HSE06@PBE run on InGa6AlN8 (indium gallium aluminum nitride) (Pm), +1% biaxial strain in (010), no Poisson relaxation finished: computed Eg (direct) = 2.545 eV
r2SCAN run on NiAs-type MoN (P63/mmc), +1.5% biaxial strain in the (0001) plane finished: atomic volume = 10.2 A^3/atom; vs measured: unstrained MoN (P63mc): volume = 10.01 Å³/atom (diffraction)